Simulation summary

According to GGA-PBEsol, In2AlGaS4 (space group Cm) has an atomic volume of 23.1 Å3/atom.
According to HSEsol, ScZr2ZnCu2Al3 (space group Amm2) has an atomic volume of 16.6 Å3/atom.
According to rigid-ion Morse (force field), CaO (space group P63/mmc) has an atomic volume of 13.7 Å3/atom. In experiments on CaO (Fm-3m), the volume is 13.92 Å³/atom (298 K, diffraction).
According to SevenNet-0 (machine-learned potential), Ba8SiGe3O16 (space group Pm) has an atomic volume of 17.5 Å3/atom.
At the r²SCAN+rVV10 level, MgSn2 (space group R-3m) shows an atomic volume of 27.2 Å3/atom.
According to SevenNet-l3i5 (machine-learned potential), CdSe (space group R3m) has an atomic volume of 30.0 Å3/atom. Experiment gives CdSe (P63mc) a volume of 28.05 Å³/atom (diffraction).
According to PET-MAD-S 1.6 (machine-learned potential), Fr2RbK3H6 (space group Cm) has an atomic volume of 27.4 Å3/atom.
According to r2SCAN meta-GGA, K3GeSe3 (space group C2/m) (-1.2% isotropic strain within the (010) plane) has an atomic volume of 31.2 Å3/atom.